Calculated properties

PET-OMat-S (machine-learned potential) predicts that TiTaAl2 (P2/m) (remark: without LO-TO splitting) has a maximum zone-center phonon frequency (no LO-TO splitting) of 320 cm-1.

PET-OMat-S (machine-learned potential) predicts that K2MnCl4Br2 (I4/mmm, No. 139) (remark: without LO-TO splitting) has a maximum zone-center phonon frequency (no LO-TO splitting) of 332 cm-1.

PET-OMat-S+D3(BJ) (machine-learned potential) gives LiAlS2 (P3m1, No. 156) (remark: without LO-TO splitting) a maximum zone-center phonon frequency (no LO-TO splitting) of 485 cm-1.

DFT (PBEsol) gives In3Al2P2As3 (R3m, No. 160) (remark: without LO-TO splitting) a maximum zone-center phonon frequency (no LO-TO splitting) of 426 cm-1.

PET-OMAD-S (machine-learned potential) gives In5P2As2Sb (I-4m2, No. 119) (remark: without LO-TO splitting) a maximum zone-center phonon frequency (no LO-TO splitting) of 303 cm-1.

PET-OMat-S (machine-learned potential) gives Sc4InN5 (I4/m, No. 87) (remark: without LO-TO splitting) a maximum zone-center phonon frequency (no LO-TO splitting) of 537 cm-1.

hybrid DFT (HSE06) predicts that CsNaPdO2 (C2/m) (remark: without LO-TO splitting) has a maximum zone-center phonon frequency (no LO-TO splitting) of 579 cm-1.

SevenNet-l3i5 (machine-learned potential) predicts that CdIn2SiO6 (R-3, No. 148) (remark: without LO-TO splitting) has a maximum zone-center phonon frequency (no LO-TO splitting) of 695 cm-1.

DFT (r2SCAN) gives KGaSe2 (C2/c, No. 15) (+0.8% (001) biaxial strain) (remark: without LO-TO splitting) a maximum zone-center phonon frequency (no LO-TO splitting) of 285 cm-1.

DFT (r2SCAN) gives Cu2SnS3 (Imm2, No. 44) (remark: without LO-TO splitting) a maximum zone-center phonon frequency (no LO-TO splitting) of 350 cm-1.

DFT (r2SCAN) predicts that SbFeO3 (Pm, No. 6) (remark: not the ground state; without LO-TO splitting) has a maximum zone-center phonon frequency (no LO-TO splitting) of 656 cm-1.

SevenNet-l3i5 (machine-learned potential) predicts that AsNbO4 (Cmc21, No. 36) (remark: without LO-TO splitting) has a maximum zone-center phonon frequency (no LO-TO splitting) of 842 cm-1.

DFT (PBEsol) gives Cs3KRb2Au3Cl3 (Cm, No. 8) (remark: without LO-TO splitting) a maximum zone-center phonon frequency (no LO-TO splitting) of 118 cm-1.

DFT (PBEsol) gives Ag2Cu2TiTe4 (I-42m, No. 121) (+1.5% (001) biaxial strain) (remark: without LO-TO splitting) a maximum zone-center phonon frequency (no LO-TO splitting) of 270 cm-1.

DFT (PBEsol) gives TaW2B6 (R-3m) (remark: without LO-TO splitting) a maximum zone-center phonon frequency (no LO-TO splitting) of 899 cm-1.

DFT (r2SCAN) gives Ga4Se3S2 (C2/m, No. 12) (remark: without LO-TO splitting) a maximum zone-center phonon frequency (no LO-TO splitting) of 284 cm-1.

hybrid DFT (HSE06) gives RbLiGa2S4 (I-4, No. 82) (+3% (100) biaxial strain) (remark: without LO-TO splitting) a maximum zone-center phonon frequency (no LO-TO splitting) of 367 cm-1.

MACE-MPA-0 (machine-learned potential) predicts that CoPt4Ni (P4/mmm) (remark: without LO-TO splitting) has a maximum zone-center phonon frequency (no LO-TO splitting) of 228 cm-1.

When ScN (Fm-3m) is measured, the highest zone-centre phonon is 340.7 cm⁻¹ (film, spectroscopic ellipsometry). SOGGA gives rocksalt ScN (+3% [111] uniaxial strain) (remark: without LO-TO splitting) a maximum zone-center phonon frequency (no LO-TO splitting) of 302 cm-1.

DFT (PBEsol) gives Hf2TaNbGe2 (Immm) (remark: without LO-TO splitting) a maximum zone-center phonon frequency (no LO-TO splitting) of 281 cm-1.

rigid-ion Morse (force field) gives Mg4ZnO5 (Immm, No. 71) (remark: without LO-TO splitting) a maximum zone-center phonon frequency (no LO-TO splitting) of 677 cm-1.

DFT (LDA) predicts that CuZnHgBTe4 (I-4, No. 82) (remark: without LO-TO splitting) has a maximum zone-center phonon frequency (no LO-TO splitting) of 540 cm-1.

DFT (PBEsol) gives LaYTa2O8 (P2, No. 3) (-1.2% (001) biaxial strain) (remark: without LO-TO splitting) a maximum zone-center phonon frequency (no LO-TO splitting) of 801 cm-1.

DFT (r2SCAN) gives CaPtN (P42/mmc, No. 131) (remark: without LO-TO splitting) a maximum zone-center phonon frequency (no LO-TO splitting) of 882 cm-1.

GFN1-xTB (tight binding) predicts that fluorite-type NiSi2 (+4.5% shear deformation between [110] and [001]) (remark: without LO-TO splitting) has a maximum zone-center phonon frequency (no LO-TO splitting) of 211 cm-1.

hybrid DFT (HSE06) gives Fr2CuAgO4 (Amm2, No. 38) (+3% [100] uniaxial strain) (remark: without LO-TO splitting) a maximum zone-center phonon frequency (no LO-TO splitting) of 634 cm-1.

DFT (PBEsol) gives InGeTe2 (R-3m, No. 166) (-0.5% [1-100] uniaxial strain) (remark: without LO-TO splitting) a maximum zone-center phonon frequency (no LO-TO splitting) of 147 cm-1.

AM05 gives CuSn (P6/mmm, No. 191) (remark: without LO-TO splitting) a maximum zone-center phonon frequency (no LO-TO splitting) of 201 cm-1.

PET-MAD-S 1.6 (machine-learned potential) predicts that Rb2Hg2TeSe (C2/m, No. 12) (remark: without LO-TO splitting) has a maximum zone-center phonon frequency (no LO-TO splitting) of 247 cm-1.

DFT (r2SCAN) predicts that ZnGePAs (I212121, No. 24) (remark: without LO-TO splitting) has a maximum zone-center phonon frequency (no LO-TO splitting) of 361 cm-1.

DFT (PBEsol) gives Nb2InC (R3m) (remark: without LO-TO splitting) a maximum zone-center phonon frequency (no LO-TO splitting) of 646 cm-1.

PET-OMat-S (machine-learned potential) gives ScTiMn4 (F-43m) (remark: without LO-TO splitting) a maximum zone-center phonon frequency (no LO-TO splitting) of 346 cm-1.